| Formula | Symmetry | System | Functional | Result | measured |
|---|---|---|---|---|---|
| SnGe3S4 | Pm | - | GW (G0W0 from PBEsol) | theoretical energy gap 1.25 eV | Ge0.75Sn0.25S (Pnma): band gap = 1.4 eV (nanostructure, diffuse reflectance) |
| Sb4SeS | Pc | on the lattice of Bi4SeS | PBEsol | DOS near EF (about ±0.4 eV) 0.490 states/eV per atom | - |